GaTi3C2 (P6_3/mmc), neutral Ga-site vacancy, Ga-rich by r2SCAN meta-GGA → formation energy 2.70 eV
jadeite (AlNaSi2O6) (C2/c) by r2SCAN+rVV10 → density 3.37 g/cm^3, energy relative to competing phases -31 meV per atom, cohesive energy (E_coh) 6.20 eV per atom; vs experiment: density 3.34 g/cm³ (jadeite, specific gravity)
Mn3Si (P6_3/mmc) by r2SCAN meta-GGA → site magnetic moment (max.) 3.36 μ_B, μ0M 0.55 T, Fermi-level spin polarization magnitude 21 %, energy by which FM order is favored over the best competing order -83 meV per magnetic atom; vs experiment: Mn3Si (DO3, Fm-3m): ordered moment 1.72 μB (for Mn, B site)
GdLiTe2 (R-3m) by r2SCAN+rVV10 → site magnetic moment (max.) 7.03 μ_B, μ0M 0.00 T, energy by which FM order is favored over the best competing order -1 meV per magnetic atom
AlNb3C2 (P6_3/mmc), neutral C-site vacancy by r2SCAN meta-GGA → ΔM_tot per vacancy 0.00 μ_B
AlCdCuTe3 (Cm) by r2SCAN meta-GGA → cell volume per atom 29.8 Å3/atom
Zr3NbC4 (C2/m) by r2SCAN meta-GGA → density 6.86 g/cm^3, energy relative to competing phases -1 meV per atom, cohesive energy (E_coh) 7.67 eV per atom, total DOS at the Fermi energy 0.21 per eV per atom
Ga2Ti6O (311) surface (Fm-3m) by r2SCAN meta-GGA → surface energy γ 2.21 J m⁻²
Ba2TiO4 (P21/c), interstitial O by the study of a defect (r2SCAN, against HSE06's band edges) → defect formation energy at mid-gap under the most favorable growth conditions 0.75 eV, interstitial E_f at EF = Eg/2 (elemental chemical potential) -0.35 eV
CuSc3O (131) surface (Cmcm) by r2SCAN meta-GGA → surface energy γ 1.43 J m⁻²
Pb2Rb2Se3 (C2/c) by r2SCAN+rVV10 → elastic shear modulus 9 GPa, elastic modulus 23 GPa
La2Te4O11 (C2/c) by DD-r2SCANH with spin-orbit coupling → DD-r2SCANH minimum direct gap minus fundamental gap 0.16 eV
η-Hf3N2 (01-15) surface (R-3m) by r2SCAN meta-GGA (remark: on (01−15), with the saddle 2.87 eV below the gas) → Ea(N2(g) dissociative adsorption, r2SCAN) 0.00 eV
HfCa2O4 (Pbam) by a hybrid's calculation of manganese's light (HSE06 ΔSCF on r2SCAN+U's structure, scaled to measurement) → Eem(Mn²⁺) 1.584 eV
AlGa2N3 (Imm2) by DD-RSH-CAM with spin-orbit coupling → calculated band-gap energy 4.32 eV; vs experiment: AlGa2N3 (alloy, P63mc): band gap 4.09 eV (film, photoluminescence peak)
AlZn2Hf (P4/mmm) by DFT (PBEsol) → net magnetization 0.00 μ_B/atom
MoHf15Y16O56 (R-3m) by r2SCAN meta-GGA → density 7.42 g/cm^3, energy relative to competing phases 39 meV per atom, cohesive energy (E_coh) 7.48 eV per atom
ordered ZnSe0.8S0.2 (R3m) by HSE06 hybrid DFT → net magnetization 0.00 μ_B/atom
Al4GaFe7 (110) surface (P4/mmm), slab: large by RPBE → RPBE adsorption energy of H -0.55 eV, ΔE_CH3* (RPBE) 0.72 eV, DFT-RPBE adsorption energy of atomic hydrogen minus that of CH3 -1.26 eV
Zn2AuCs (0001) surface (R3m) by RPBE (remark: relaxed again to a c axis 6% longer than its try's) → RPBE adsorption energy of H 0.202 eV
Rh3NiB3 (R-3) by r2SCAN meta-GGA → bulk elastic modulus 244 GPa
La3BiO6 (Ibca), (111) surface by r2SCAN meta-GGA → surface energy γ 0.62 J m⁻²
UPbBa2O6 (Fm-3m) by HSE06 hybrid DFT → valence band complexity factor Nv*K* from HSE06 4.1, smallest eigenvalue of the HSE06 hole effective mass tensor 2.45 mₑ, maximum effective mass of holes over all directions with the HSE06 hybrid functional 2.45 mₑ, min[E_VB1(k) − E_VB2(k)] for the top two valence bands near the VBM (HSE06) 1.53 eV, assured valence-band Fermi surface complexity factor Nv*K* from HSE06 4.1, assured HSE06 hole DOS effective mass 5.62 mₑ
LaAsO4 (I41/a) by r2SCAN+rVV10 → density 5.83 g/cm^3, energy relative to competing phases -203 meV per atom, cohesive energy (E_coh) 5.77 eV per atom